First-principles data

InBr (Fm$\bar{3}$m, no. 225) / HISS / volume: 36.8 Å³ per atom [measured: InBr (Cmcm): volume 32.67 Å³/atom (diffraction)]
TaNb2In (P2/m), 1 + 1 superlattice / HSE06 hybrid DFT / volume: 19.3 Å³ per atom
WMoRu2 (P4/mmm) / r2SCAN meta-GGA / volume: 14.7 Å³ per atom
TaIr$_{3}$ (P6$_{3}$/mmc, no. 194) / r2SCAN meta-GGA / volume: 14.9 Å³ per atom [measured: TaIr3 (Pm-3m): volume 14.67 Å³/atom (diffraction)]